compound & space group & functional & result & measured \\
\hline
CaAl$_2$ & P6/mmm & r2SCAN meta-GGA & bulk modulus 47 GPa & CaAl2 (Fd-3m): bulk modulus = 47 GPa \\
Sr$_2$Pt$_{13}$Au$_4$ & R$\bar{3}$m & r2SCAN meta-GGA & energy of formation -0.33 eV/atom & - \\
Cu$_2$BeO$_3$ & I$\bar{4}$m2 & r2SCAN meta-GGA & density 5.46 g/cm³; energy above competing phases 27 meV/atom; cohesive energy 4.82 eV/atom & - \\
U$_2$Os$_2$C & Pmmm & r2SCAN meta-GGA & energy of formation -0.15 eV/atom & - \\
NaCa$_3$ScS$_5$ & Cm & r2SCAN+rVV10 & volume 21.5 Å³/atom & - \\
K$_2$ZnO$_2$ & Ibam & r2SCAN meta-GGA & bulk modulus 52 GPa & - \\
Mn$_2$O(CN$_2$) & C2 & PBE, unrelaxed & mean altermagnetic splitting in PBE 0.104 eV; largest altermagnetic splitting in PBE 0.41 eV; largest site moment in PBE 3.81 μB & - \\
CsSnI$_3$ (cesium tin triiodide) & P6$_3$ & HSE06 hybrid DFT & net moment 0.00 μB/atom & - \\
Np$_2$AgAu$_3$Ge$_4$ & P$\bar{4}$m2 & r2SCAN meta-GGA & net moment 0.00 μB/atom & - \\
Rb$_2$CeBr$_5$ & Pnma & r2SCAN+U & bulk modulus 16 GPa & - \\
RbDyO2 & R-3m & r2SCAN meta-GGA & energy of formation -2.98 eV/atom & - \\
BaMn$_2$P$_2$ & I4/mmm & r2SCAN meta-GGA & volume 21.3 Å³/atom & volume = 21.29 Å³/atom (diffraction) \\